Simulation summary

DFT (LDA) run on NiSi2 (space group Fm-3m), (111) surface, 12.4 Å film finished: DOS near E_F (about ±0.2 eV) = 0.320 states/eV per atom
r2SCAN+D3(BJ) run on lithium hydroxide (space group P4/nmm, no. 129), two-dimensional crystal, 4 layers thick finished: cleaving energy = 0.46 J/m2
BLYP run on CuRu3 (space group Pm-3m, no. 221) finished: DOS near E_F (about ±0.4 eV) = 1.427 states/eV per atom, spin polarization ratio near the Fermi energy = 4.40 %, largest single-site spin moment (m_max) = 0.444 μB
DFT (LDA) run on LiHg3, thin film exposing the (0001) face, thickness ~7 Å, Cu replacing the outermost Hg atoms finished: E_vac − E_F = 3.95 eV
PET-OMat-S (machine-learned potential) run on PtHg2GaPb2 (space group R-3m, no. 166), neutral platinum antisite on the gallium site, 24-atom supercell, elemental reference states finished: formation energy = -0.24 eV
DFT-PBEsol run on Y2Sc2InN5 (space group R3m), neutral Sc vacancy (site 1 of 2), 30-atom cell (remark: doubtful: the moment doesn't fit the electron count, so bands are partly filled on this k-mesh) finished: computed widest DOS gap near the Fermi level E_F = 1.064 eV, computed gap between the highest occupied and lowest unoccupied levels = 0.000 eV
DFT-PBEsol run on TiNbCo4 (space group F-43m), neutral Ti vacancy, 24-atom cell (remark: doubtful) finished: cell spin magnetic moment = 2.433 μB, largest single-site spin moment (m_max) = 0.418 μB
DFT-PBEsol run on B2 NiMn, (110) surface plane, t_film = 4.1 Å finished: E_vac − E_F = 4.54 eV
PET-OMat-S (machine-learned potential) run on wurtzite aluminum antimonide (space group P63mc, no. 186) finished: volume per atom = 30.2 A^3/atom [lab value: AlSb (F-43m): volume 28.86 Å³/atom (diffraction)]
DFT-PBEsol run on MoCrC2 (space group P-3m1), (10-10) surface, 4.9 Å film (remark: doubtful) finished: γ_surf = 2.54 J/m2
AM05 run on WZrSe4, sheet finished: DOS near E_F (about ±0.4 eV) = 0.524 states/eV per atom
r2SCAN+rVV10 run on WMoTe4, substitutional bismuth impurity at the molybdenum site in a sheet, 1 out of 6 finished: E_vac − E_F = 4.76 eV
DFT-PBE run on galena (lead sulfide), (001) surface plane, t_film = 8.8 Å (remark: doubtful: it includes the strain energy of another functional's geometry) finished: γ_surf = 0.27 J/m2
DFT-r2SCAN run on InScGa2O6 (space group R3, no. 146) finished: enthalpy of formation = -2.42 eV per atom
DFT (LDA) run on SnGe3 (space group Cm), neutral Sn-on-Ge antisite (site 2 of 9), 24-atom cell finished: DOS near E_F (about ±0.4 eV) = 0.076 states/eV per atom
DFT-PBEsol run on cobalt carbonate (space group R-3c, no. 167), substitutional boron impurity at the carbon site, dopant: B, 25% (remark: not the ground state) finished: cell spin magnetic moment = 13 μB, largest single-site spin moment (m_max) = 2.645 μB